Simulation summary

With BEEF-vdW, we obtain for Cs2PbCl2I2 (space group I4/mmm) a calculated E_gap of 2.69 eV. When it is measured, the optical gap is 3.04 eV (direct, exciton absorption subtracted, UV-vis diffuse reflectance).
Calculations on Ti5V7 (space group P-3m1) with HSE12s yield a calculated E_gap of 0.00 eV.
Calculations on a (110)-cut slab of SrTl (about 8 Å thick, with Ba for the outermost Sr) with HSE yield a calculated E_gap of 0.00 eV.
With HSE12s+SOC, we obtain for AgSSb (space group Pnma, orthorhombic) a calculated E_gap of 0.83 eV.
With HSE, we obtain for a (100)-oriented surface of As2In5Sb3 (space group C2/m, monoclinic) (11.9 Å film) a calculated E_gap of 0.00 eV. In the lab, bulk InAs0.4Sb0.6 (alloy, F-43m) shows an optical gap of 0.1 eV (298 K, approximate composition of gap minimum; may be raised by Moss-Burstein shift, optical absorption).
With GGA-PBEsol, we obtain for the (110) surface of Heusler Co2MnGa (space group Fm-3m) (8.0 Å film) a calculated E_gap of 0.00 eV. Experimentally, bulk Co2MnGa (L2_1 full Heusler, Fm-3m) has a band gap of 0 eV (metallic, no gap).
Calculations on In2PdPt2SnY3 (space group Amm2, orthorhombic) with optB88-vdW yield a calculated E_gap of 0.00 eV.
Calculations on a (100)-oriented surface of Cu2GaPt5 (space group Pbam, orthorhombic) (8.1 Å film) with HISS yield a calculated E_gap of 0.00 eV.
With WC, we obtain for Rb3K2CuAsP (space group R3m) a calculated E_gap of 0.83 eV.
Calculations on MoIr3 (space group P63/mmc) with HSE yield a calculated E_gap of 0.00 eV.
With SCAN, we obtain for a two-dimensional crystal of BaC2F2O6Pb2 (space group R-3m, rhombohedral) (3 layers) a calculated E_gap of 4.43 eV.
With r2SCAN+SOC, we obtain for the (001) surface of ScZr4N4 (space group I4/m) (6.8 Å film) a calculated E_gap of 0.00 eV.
Calculations on a (11-20)-oriented surface of Sb2SrTi (space group R-3m, rhombohedral) (6.2 Å film) with HSEsol yield a calculated E_gap of 0.00 eV.
Calculations on the (100) surface of La2Rh2Pd (space group Immm) (9.1 Å film) with HSE yield a calculated E_gap of 0.00 eV.
With GGA-PBEsol, we obtain for the (110) surface of AuCu2Zn (space group Pmmm) (13.1 Å film) a calculated E_gap of 0.00 eV.
Calculations on a (100)-oriented surface of La2Mg (space group Cmcm, orthorhombic) (7.6 Å film) with GGA-PBEsol yield a calculated E_gap of 0.00 eV.
Calculations on a (101)-oriented surface of Ga3NbTi4 (space group I4/mcm, tetragonal) (9.0 Å film) with HSE yield a calculated E_gap of 0.00 eV.
Calculations on Pd4Si4Sr (space group I4/m, tetragonal) with HISS yield a calculated E_gap of 0.00 eV.
Calculations on MnNi2Zn (space group I4/mmm, tetragonal) with HSE12s yield a calculated E_gap of 0.00 eV.
With LDA, we obtain for a (10-11)-oriented surface of Cr6Ge6Zr (space group P6/mmm, hexagonal) (3.8 Å film) a calculated E_gap of 0.00 eV.
With HSE, we obtain for a (11-20)-oriented surface of Hg3Se2Te2Zn (space group R3m, rhombohedral) (6.6 Å film) a calculated E_gap of 1.62 eV.
With HSE, we obtain for BiMg2SbSr (space group Cm, monoclinic) a calculated E_gap of 1.38 eV.
With GGA-PBEsol, we obtain for a (100)-oriented surface of GaNi7P2 (space group I4/mmm, tetragonal) (7.2 Å film) a calculated E_gap of 0.00 eV.
Calculations on a (11-20)-oriented surface of Au4CaIn2Mg (space group R-3m, rhombohedral) (9.5 Å film) with HSE yield a calculated E_gap of 0.00 eV.